crystal  symmetry  system  theory  remark  result  measured
AlY₂H₂  I4/mmm, tetragonal  -  DFT (r2SCAN)  -  rigidity modulus 44 GPa; elastic modulus 111 GPa  -
CaRh2Si2  I4/mmm  -  DFT (r2SCAN)  -  heat of formation -1.05 eV/atom  -
orthorhombic perovskite PbSrO₃  -  ISPIN = 1  DFT (r2SCAN)  -  theoretical smallest valence-to-conduction band separation at the same k-point 1.01 eV  PbSrO3 (Pnma): band gap 1.76 eV (optical)
Al₂Zn₁₅Y₂  R3̄m, rhombohedral  -  DFT (r2SCAN)  -  net magnetization 0.00 μB per atom  -
In₂GeTe  I4̄2d, tetragonal  -  hybrid DFT (HSE06)  -  volume 32.8 Å³ per atom  -
zinc-blende InSb  F-43m  -  hybrid DFT (HSE06)  -  theoretical smallest valence-to-conduction band separation at the same k-point 0.35 eV; theoretical Eg (with SOC) 0.08 eV  band gap 0.18 eV (zincblende, 298 K), band gap 0.18 eV (cubic, 300 K)
(132) BeZn₂O₃ surface  Imm2, orthorhombic  -  DFT (r2SCAN)  -  surface energy per unit area 1.17 J m-2  -
VZr₃Ba₂F₂₀  P1, triclinic  -  DFT (r2SCAN)  -  rigidity modulus 18 GPa; elastic modulus 47 GPa  -
(101) AlCu₂BS₄ surface  I4̄, tetragonal  -  DFT (r2SCAN)  -  surface energy per unit area 0.48 J m-2  -
ReSc₃Si₃  Pnma, orthorhombic  -  DFT (r2SCAN)  the magnetic order is undecided  largest atom-resolved magnetic moment 0.22 μB; magnetization 0.03 T; spin polarization ratio at the Fermi energy (absolute value) 16 %; min(E_non-FM) − EFM 0.0 meV per magnetic atom  -
Sb8Te9  R-3m  -  r2SCAN+rVV10  -  heat of formation -0.12 eV/atom  -
La4Te2I3  P-3m1  -  r2SCAN+rVV10  -  heat of formation -1.63 eV/atom  -
Rh₂FeMn₃As₃  Amm2, orthorhombic  -  DFT (r2SCAN)  -  D_calc 8.11 g/cm³; cohesive energy of the solid 4.18 eV/atom; DOS(EF) 0.448 per eV per atom  -
Na₂Al₂O₇B₂  P3̄1c, trigonal  -  hybrid DFT (HSE06)  -  theoretical band gap Eg 6.11 eV  -
Li3TaO4  P2/c  -  DFT (r2SCAN)  -  rigidity modulus 62 GPa; elastic modulus 153 GPa  -
HgAg₂SiTe₂Se₂  C2, monoclinic  -  r2SCAN+rVV10  -  net magnetization 0.00 μB per atom  -
Zr₅O₂  C2/c, monoclinic  -  r2SCAN+rVV10  -  rigidity modulus 81 GPa; elastic modulus 206 GPa  -
TiTa4B6  Cmmm  -  DFT (r2SCAN)  -  net magnetization 0.00 μB per atom  -
Lu2In  P63/mmc  -  r2SCAN+rVV10  the magnetic order is undecided  net magnetization 0.14 μB per atom  -
Mo3Re2C  P4132  compare: mixture  PBEsol against the same mixture relaxed again  -  PBEsol energy relative to the mixture of competing phases 75 meV atom⁻¹  -
V₇CoCu₈O₃₂  Fmm2, orthorhombic  -  r2SCAN+U+rVV10  -  D_calc 4.67 g/cm³; energy relative to the most stable decomposition products 164 meV atom⁻¹  -
(0001) 3R-MoS₂ surface  R3m, rhombohedral  -  r2SCAN+rVV10  -  semilocal EA 4.41 eV; E_vac − E_VBM (semilocal DFT) 5.21 eV  MoS2 (2H monolayer, P63/mmc): ionisation energy 6.02 eV (monolayer, UPS); MoS2 (P63/mmc): electron affinity 4 eV
CaAl2Br8  C2/m  Na on Ca's site  the study of a defect (r2SCAN+rVV10, against HSE06's band edges, with one trapped carrier's self-interaction removed)  -  formation energy of the defect with the Fermi level at mid-gap, under growth conditions that favour it 0.36 eV; defect formation energy at mid-gap on the lowest-energy site under the most favorable growth conditions 0.36 eV  -
Zr₆O  P3̄1m, trigonal  Bᵢ  DFT (r2SCAN)  -  interstitial boron binding energy 0.61 eV; ΔV_rel(B_i) 9.5 Å3; change in the cell's net magnetic moment due to a single boron interstitial 0.00 μB  -